At the HSE06 hybrid DFT level, chalcopyrite copper gallium diselenide shows a volume per atom of 22.2 A^3/atom. As measured, it has a volume of 21.76 Å³/atom (293 K, diffraction). At the DFT (PBEsol) level, silver tin fluoride (AgSnF6) [P-1] (remark: doubtful) shows a volume per atom of 15.4 A^3/atom. Experiment gives it a volume of 14.73 Å³/atom (diffraction). At the r2SCAN meta-GGA level, Lu4Te3SeS3 [C2] shows a lowest zone-center optical phonon frequency (negative if imaginary) of 17.14 1/cm, a one-third of the trace of the high-frequency dielectric tensor of 7.984 and a polarization-averaged long-wavelength refractive index of 2.825. At the DFT-LDA level, AgCNS [C2/c] (strained +3% in shear between [010] and [100]) shows a calculated VBM–CBM gap of 2.20 eV. In experiments on AgCNS (C2/c), the band gap is 3.4 eV (powder, nanostructure, diffuse reflectance). At the TASK level, AlB3PAs3 [Pm] shows a calculated VBM–CBM gap of 0.35 eV. According to rMS-RPBEl, intermetallic PdPt5Ag2 [Immm] has a volume per atom of 15.3 A^3/atom. According to HSE06 hybrid DFT, intermetallic LiHfIrPb [F-43m] has a calculated VBM–CBM gap of 1.58 eV. According to r2SCAN meta-GGA, Mn2B [I4/mcm] (+1% biaxial strain in the (100) plane) has a cell parameter along the c axis of 4.111 Å, a ρ_calc of 7.717 g/cm³, a ⟨dNN⟩ of 2.116 Å, a shortest B–neighbor distance in the first coordination shell of 2.056 Å, a d_max from B to its first coordination shell of 2.159 Å and an out-of-plane strain ε⊥ for the (100) orientation of -0.781 %. Measurements on unstrained Mn2B (CuAl2 type, I4/mcm) find a = 5.148, c = 4.208 Å (X-ray diffraction) and a density of 7.2 g/cm³ (directly measured, not X-ray, direct density measurement). According to HSE06 hybrid DFT, intermetallic WPt2 [Immm] ((001) biaxial strain, ε = +2%) has a calculated VBM–CBM gap of 0.00 eV. At the r2SCAN+rVV10 level, barium aluminum tin oxide (BaAl2SnO6) [P-3m1] (remark: doubtful: it includes the strain energy of another functional's geometry) shows a formation energy from the elements of -2.60 eV/atom. At the HSE06 hybrid DFT level, ZrIrSb [F-43m] shows a calculated VBM–CBM gap of 2.08 eV. In experiments on it, the optical gap is 1.9 eV (diffuse reflectance). At the r2SCAN meta-GGA level, CdSnSb2 [I-42d] (-1.2% biaxial strain in the (100) plane) (remark: without LO-TO splitting) shows a highest optical phonon frequency at Γ of 182 1/cm. At the rVV10 level, Sb4Se4TeS [P2/m] ((001) biaxial strain, ε = -1.5%) shows a volume per atom of 28.2 A^3/atom. At the DFT (PBEsol) level, Ag2GaAlO4 [P-6m2] shows a modulus of rigidity (Hill average) of 55.94 GPa, a Young's modulus (Voigt–Reuss–Hill average) of 150.6 GPa, a C11 of 270.4 GPa, a C12 of 89.22 GPa and a C13 of 80.04 GPa. According to DFT (PBEsol), scandium titanium phosphide (ScTiP2) [I41/amd] has an electrical resistivity at 300 K of 31.7 μΩ cm. According to PET-OMat-S (machine-learned potential), AlBN2 [P-4m2] (at 5 GPa) has a volume per atom of 8.0 A^3/atom. At the WC level, titanium monoxide [P-62m] (under biaxial strain of +4.5% in the (0001) plane, other dimensions fixed) shows an electronic DOS in a window of about ±0.2 eV centered on the Fermi energy of 0.179 states/eV per atom. According to DFT-LDA, Ga2Se3 [I41md] (+2.4% biaxial strain in the (001) plane) has a strain energy of 7.013 meV atom⁻¹ and a mean in-plane normal stress in the tension-positive convention of 1.650 GPa. According to HSE06 hybrid DFT, ordered AlP0.625Sb0.375 [Pm] (at the lattice parameters of Ga8P5Sb3) has a calculated VBM–CBM gap of 1.05 eV. At the AM05+SOC level, L12 Ni3Co shows a calculated VBM–CBM gap of 0.00 eV. According to RS-DDH, Ag4Au2TaNbS8 [P-4m2] has a calculated VBM–CBM gap of 2.62 eV. According to r2SCAN meta-GGA, L12 Ni3Pd has a volume per atom of 11.7 A^3/atom. According to r2SCAN meta-GGA, intermetallic Ba2AlAu [P3m1] has a ρλ figure of merit for basal-plane transport of 23.68 10⁻¹⁶ Ω m² and a ρλ along the c-axis of 27.29 10⁻¹⁶ Ω m². According to MS-B86bl, Ti2GaN [P63/mmc] has a formation energy from the elements of -1.19 eV/atom. According to AK13, 6H-zinc sulphide [P63mc] has a calculated minimum direct band gap of 3.750 eV. As measured, it has a band gap of 3.84 eV (6H). According to HISS, Zr3Sn [Pm-3m] has a volume per atom of 22.3 A^3/atom. In experiments on Zr3Sn (Pm-3n), the volume is 22.31 Å³/atom (diffraction). According to DFT (PBEsol), Rb2AsBr5 [I4mm] has a volume per atom of 35.6 A^3/atom. At the r2SCAN meta-GGA level, ordered HgTe0.5S0.5 [P-4m2] shows a highest zone-center phonon frequency of the computed cell of 230.9 1/cm and an excess enthalpy over a mechanical mixture of F-43m HgTe and F-43m HgS of 31.54 meV atom⁻¹. According to r2SCAN meta-GGA, TiIrBi [F-43m] (remark: without LO-TO splitting) has a highest optical phonon frequency at Γ of 204 1/cm. According to DFT (PBEsol), intermetallic Pt7Mg [Fm-3m] (remark: without LO-TO splitting) has a highest optical phonon frequency at Γ of 282 1/cm. At the DFT-LDA level, Li2MgGeTe4 [I-4] shows a formation energy from the elements of -0.56 eV/atom. At the HSE06 hybrid DFT level, Rh2CuPb [Fm-3m] shows a volume per atom of 15.2 A^3/atom.